Within vdW-DF-C09, cobalt(II) selenide in P63/mmc (at 4 GPa) is found to have an average volume per atom of 14 A^3/atom. Experimentally, CoSe (P63/mmc) at ambient pressure has a volume of 15.12 Å³/atom (diffraction).
Within PBE, Mo5Hf2N7 in C2/m is found to have an average volume per atom of 11 A^3/atom.
Within r2SCAN, CuPt-ordered copper gallium sulfide is found to have an average volume per atom of 17 A^3/atom. Measurements on CuGaS2 (I-42d) find a volume of 18.75 Å³/atom (diffraction).
Within PBEsol, SrPbTi2O6 in Amm2 (-1% biaxial strain in the (001) plane) is found to have an average volume per atom of 12 A^3/atom.
Within r2SCAN, Al4AsSb3 in Cmmm is found to have an average volume per atom of 21 A^3/atom.
Nb5TaCN5 in P3m1 was studied in PET-OMAD-S (machine-learned potential), where its average volume per atom equals 11 A^3/atom.
MnCaN2 in P63/mmc (+1% biaxial strain in the (11-20) plane) was studied in PET-OMat-S (machine-learned potential), where its average volume per atom equals 11 A^3/atom.
Within PET-OMat-S (machine-learned potential), Sn3Si4C5Ge2 in Cm (at 1.5 GPa) is found to have an average volume per atom of 15 A^3/atom.
Within MACE-MPA-0 (machine-learned potential), MoW3Si8 in C2/m (-1.5% biaxial strain in the (001) plane) is found to have an average volume per atom of 13 A^3/atom.
Within PBEsol, AlCu2Co in R-3m is found to have an average volume per atom of 12 A^3/atom.
GaInS2 in P-6m2 was studied in PBE+D3(BJ), where its average volume per atom equals 24 A^3/atom.
Within PET-OMat-S (machine-learned potential), Sn2Cu2AgNi3 in Pmm2 (+3.6% biaxial strain in the (001) plane) is found to have an average volume per atom of 15 A^3/atom.
Within PBE, α-quartz silica (at 6 GPa) is found to have an average volume per atom of 12 A^3/atom. In the lab, SiO2 (P3221) at ambient pressure shows a volume of 12.55 Å³/atom (diffraction).
Within r2SCAN, TiNbGe2 in Cmmm (-1% biaxial strain in the (001) plane) is found to have an average volume per atom of 16 A^3/atom.
Within rev-vdW-DF2, PdSeS in Pca21 is found to have an average volume per atom of 20 A^3/atom.
C16 NiZr2 in I4/mcm was studied in EAM (force field), where its average volume per atom equals 18 A^3/atom. Experiment gives it a volume of 18.32 Å³/atom (diffraction).
Within PET-MAD-S 1.6 (machine-learned potential), HfSiO4 in Cmmm (-2.4% biaxial strain in the (100) plane) is found to have an average volume per atom of 10 A^3/atom. Experiment gives unstrained HfSiO4 (I41/amd) a volume of 10.73 Å³/atom (diffraction).
Pt2Ti2GeSi in Pmn21 was studied in PBE, where its average volume per atom equals 15 A^3/atom.
Within rigid-ion Morse (force field), Ti2CaSrO6 in I-42m (+1% uniaxial strain along [110]) is found to have an average volume per atom of 12 A^3/atom.
Within r2SCAN+D3(BJ), Mg2AsI in R3m is found to have an average volume per atom of 31 A^3/atom.
cubic barium titanate was studied in RPBE, where its average volume per atom equals 13 A^3/atom. In experiments on it, the volume is 13.61 Å³/atom (diffraction).
Ga2InSc2N5 in R-3m was studied in PBE, where its average volume per atom equals 11 A^3/atom.
NbLiTeO6 in R3 was studied in PBE, where its average volume per atom equals 12 A^3/atom.
Within MACE-MPA-0 (machine-learned potential), InAl3 in Pm-3m (+1.5% biaxial strain in the (111) plane) is found to have an average volume per atom of 19 A^3/atom.